Simulation summary

Task: estimate the r²SCAN result for Ga2O5Zn2 (space group C2221, No. 20).
Answer: volume 10.6 Å^3/atom

Q: What does r²SCAN give for magnesium metagermanate ilmenite?
A: The volume is 9.7 Å^3/atom.
When it is measured, the volume is 9.67 Å³/atom (diffraction).

Task: estimate the r2SCAN+rVV10 result for Cu9Ni2P4 (space group I4/m, No. 87) (non-spin-polarized).
Answer: volume 13.0 Å^3/atom

Task: estimate the r2SCAN+U result for CuVF4 (space group P1).
Answer: volume 12.5 Å^3/atom